Calculated properties

a (103)-oriented GePoO4 surface in I4_1/a was studied in r2SCAN, where its surface energy equals 0.8 J/m2.

Within r2SCAN, α-RuP4 in P2_1/c is found to have a density of 4.82 g/cm³, an energy above competing phases of 17 meV/atom and a cohesive energy of 4.48 eV/atom. Measurements on RuP4 (P21/c) find a density of 4.86 g/cm³ (r (CdP4 type), 298 K, X-ray density).

BPH4 in Pmma was studied in the Bethe-Salpeter equation (on r2SCAN's bands), where its binding energy of the lowest singlet exciton by the Bethe-Salpeter equation equals 0.948 eV, its height of the first bright exciton above the lowest singlet equals 31 meV, its separation of the lowest singlet from the first that isn't dark equals 31 meV, its total oscillator strength of the first bright exciton equals 11.88 per nm³, its best-polarised oscillator strength of the first bright exciton equals 35.6 per nm³ and its height of the lowest singlet exciton above the lowest triplet equals 306.3 meV.

CuAsS in Imm2 was studied in HSE06, where its computed least direct gap equals 0.83 eV.

Within r2SCAN, AgMg2B3 in Cmcm is found to have a resistivity at 300 K of 10 μΩ cm.

a (103)-oriented Y3As2Se surface in Immm was studied in r2SCAN, where its surface energy equals 0.7 J/m2.

Sr2GaGeO6 in Fm-3m was studied in r2SCAN+rVV10, from the Fermi surface, where its mean plasma frequency equals 2.16 eV.

AlPdSi in F-43m was studied in r2SCAN, from the optical spectrum, where its plasma energy of the free electrons equals 7.45 eV.

Zr2BP in P6_3/mmc was studied in PBEsol, where its computed band gap equals 0.0 eV.

Within r2SCAN, Sc2O3 in Pna2_1 is found to have a bulk modulus of 160 GPa. Measurements on Sc2O3 (Ia-3) find a bulk modulus of 198 GPa (single crystal, equation of state).

Rh2CoO4 in Pnma was studied in r2SCAN+U, where its bulk modulus equals 202 GPa.

Within optB86b-vdW, SnTlRbTeS2 in Pnma is found to have a density of 5.04 g/cm³ and an energy above competing phases of 62 meV/atom.